DFT results

Formula; Space group; Case; experiment; Theory; Remark; Result
HfZrO4 (hafnium zirconate); No. 115; -; -; HSE06@PBE; -; "calculated widest DOS gap near the Fermi level E_F 6.294 eV; calculated E_LUMO − E_HOMO 6.294 eV"
CdZnSe2; P3m1; -; CdZnSe2 (alloy, F-43m): band gap 2.1 eV (experimental value quoted from Adachi's 2009 compilation); PBE0@PBE; -; "calculated widest DOS gap near the Fermi level E_F 2.280 eV; calculated E_LUMO − E_HOMO 2.280 eV"
Sn2Ge3SiN8; No. 8; substitutional indium on the germanium site (InGe) (6-fold site), 1 in 6; -; PBEsol; -; "calculated widest DOS gap near the Fermi level E_F 0.650 eV; calculated E_LUMO − E_HOMO 0.000 eV"
tetragonal silicon(IV) sulfide; No. 122; -; -; HSE06@PBE; -; "calculated widest DOS gap near the Fermi level E_F 4.269 eV; calculated E_LUMO − E_HOMO 4.269 eV"
HfGeSi4N8; No. 82; -; -; HSE06@PBE; -; "calculated widest DOS gap near the Fermi level E_F 3.894 eV; calculated E_LUMO − E_HOMO 3.894 eV"
In2SeS; -; neutral indium antisite on the selenium site (InSe) in a sheet, 36-atom cell; -; PBE; doubtful; calculated widest DOS gap near the Fermi level E_F 0.588 eV
rutile tin(IV) oxide; -; neutral tin vacancy (VSn), 24-atom cell; undoped SnO2 (rutile, P42/mnm): band gap 3.6 eV (single crystal); HSE06; doubtful; calculated widest DOS gap near the Fermi level E_F 1.048 eV
indium gallium aluminum oxide (InGaAl2O6); No. 146; -; -; HSE06@PBE; -; "calculated widest DOS gap near the Fermi level E_F 4.644 eV; calculated E_LUMO − E_HOMO 4.644 eV"